DFT results

Formula & Space group & Theory & Remark & Formation energy [eV/atom] & expt. \\
\hline
BaFeH$_6$Zn & F$\bar{4}$3m & DFT-LDA & - & -0.21 & - \\
Au$_2$O$_4$PbPd & I$\bar{4}$m2 & DFT-LDA & doubtful: it includes the strain energy of another functional's geometry & -0.32 & - \\
AlGa$_3$In$_2$P$_6$ & P3m1 & DFT (PBE) & - & -0.36 & - \\
BHfMn & P$\bar{6}$2m & DFT (PBEsol) & - & -0.58 & - \\
As$_2$In$_5$P$_2$Sb & I$\bar{4}$m2 & DFT (PBE) & - & -0.20 & - \\
AlGaInN$_3$ & Cm & r2SCAN meta-GGA & - & -0.75 & - \\
O$_6$SnSr$_2$Zr & Pmna & vdW-DF2 & - & -3.09 & - \\
S$_3$TeTiW & P3m1 & PET-OMat-S (machine-learned potential) & doubtful: it includes the strain energy of another functional's geometry & -0.81 & - \\
As$_2$BIn & R3m & DFT (PBEsol) & - & 0.27 & - \\
AlB$_3$N$_4$ & C2/m & DFT-LDA & doubtful: it includes the strain energy of another functional's geometry & -1.43 & - \\
In$_2$PSb & C222 & r2SCAN meta-GGA & doubtful: it includes the strain energy of another functional's geometry & 0.07 & - \\
LuAlO3 & Cm & r2SCAN+rVV10 & doubtful: it includes the strain energy of another functional's geometry & -3.59 & - \\
SiSn & P6$_3$mc & r2SCAN meta-GGA & doubtful: it includes the strain energy of another functional's geometry & 0.18 & - \\
Ca6Bi3Br2Cl & P31m & LAK & doubtful: it includes the strain energy of another functional's geometry & -1.42 & - \\
Cu$_3$GeO$_4$ & Cm & MACE-MPA-0 (machine-learned potential) & doubtful: it includes the strain energy of another functional's geometry & -0.68 & - \\
CoGeNiSi & Pm & DFT (PBE) & - & -0.33 & - \\
ReSTe & R3m & r2SCAN+D3(BJ) & - & -0.09 & - \\
AlGd$_3$Ge & Pm$\bar{3}$m & PET-OMat-S (machine-learned potential) & - & -0.05 & - \\
NaPt$_2$S$_3$ & R$\bar{3}$m & PET-OMAD-S (machine-learned potential) & - & -0.64 & - \\
Ga$_2$In$_3$Sb$_5$ & R3m & DFT (PBEsol) & - & -0.07 & - \\
AlW$_2$ & Fmmm & MACE-MPA-0 (machine-learned potential) & - & 0.02 & - \\
bismuth scandate & P3m1 & AM05 & doubtful: it includes the strain energy of another functional's geometry & -2.24 & - \\
NbO$_6$Pb$_2$Sn & P4/mmm & PW91 & doubtful: it includes the strain energy of another functional's geometry & -1.68 & - \\
aluminum nitride & - & RPBE & - & -1.41 & formation enthalpy -318 kJ/mol (298 K, Kubaschewski thermochemical tables) \\